DFT results

According to HSE06 hybrid DFT, CsTaAs2 (I-42d, tetragonal) has a computed energy band gap of 0.34 eV.
At the SCAN level, RuCuAl (P4/nmm, tetragonal) shows a computed energy band gap of 0.00 eV.
At the HSEsol level, BePbSb2 (I-42d) (+2% biaxial strain in the (100) plane) shows a computed energy band gap of 0.00 eV.
According to HSE06 hybrid DFT, Zn4SeS2Te (Cm, monoclinic) (under uniaxial strain of +2.4% in the [100] direction) has a computed energy band gap of 1.59 eV.
According to r2SCAN+rVV10, β-Si3N4 (at a pressure of 3 GPa) has a computed energy band gap of 5.01 eV. Measurements on Si3N4 (amorphous) at ambient pressure find a band gap of 5.0 eV (approximate value).
At the HISS+SOC level, Pb2NH (P-3m1, trigonal) shows a computed energy band gap of 0.00 eV.
At the HISS level, NbRh5 (Cmmm, orthorhombic) ((001) plane strained biaxially by +2.4%) shows a computed energy band gap of 0.00 eV.
At the DFT (PBEsol) level, K2MgZnSTe2 (Cm, monoclinic) shows a computed energy band gap of 2.10 eV.
According to DFT (PBEsol), In3AlO6 (P-6m2, hexagonal) (under uniaxial strain of +1.6% in the [11-20] direction, other dimensions fixed) has a computed energy band gap of 1.11 eV.
According to HSE06 hybrid DFT, AlBP2 (Pmn21) has a computed energy band gap of 1.27 eV.
According to HISS, PtB (C2/m, monoclinic) has a computed energy band gap of 0.00 eV.
According to M06-SX, Se2Br (C2/m, monoclinic) (same cell size and shape as Se2Cl) has a computed energy band gap of 1.77 eV.
According to r2SCAN meta-GGA, In2MnZnF6 (Fm-3m, cubic) ((110) plane strained biaxially by -2%) has a computed energy band gap of 2.33 eV.
At the HSEsol level, CdHg2S3 (Cmc21, orthorhombic) shows a computed energy band gap of 0.91 eV.
At the HSEsol level, Ta2Ru (I4/mmm) shows a computed energy band gap of 0.00 eV.
According to LDA (VWN), CaCu4In (F-43m, cubic) (under uniaxial strain of +0.75% in the [001] direction) has a computed energy band gap of 0.00 eV.
At the DSH level, Ga2AlP3 (I-4m2, tetragonal) ((001) plane strained biaxially by +0.75%) shows a computed energy band gap of 2.26 eV.
At the HSE06 hybrid DFT level, MgWO4 (P21/c, monoclinic) shows a computed energy band gap of 6.67 eV. Experimentally, MgWO4 (wolframite, monoclinic, P2/c) has a band gap of 4.06 eV.
According to DFT-LDA, Al4NP2As (P-4m2, tetragonal) has a computed energy band gap of 0.86 eV.
According to r2SCAN+D3(BJ)-ATM, TeCl (C2/m) has a computed energy band gap of 1.05 eV.
According to HSE06 hybrid DFT, MgZnSeTe (Cc, monoclinic) has a computed energy band gap of 2.69 eV.
At the HSE06 hybrid DFT level, AgAuAl2S4 (I-4, tetragonal) shows a computed energy band gap of 2.46 eV.
At the HISS level, Mg2CdZnSe2S2 (Cm, monoclinic) shows a computed energy band gap of 3.21 eV.
According to r2SCAN meta-GGA, Al4CO4 (Cmc21, orthorhombic) (under uniaxial strain of -1% in the [010] direction) has a computed energy band gap of 4.32 eV.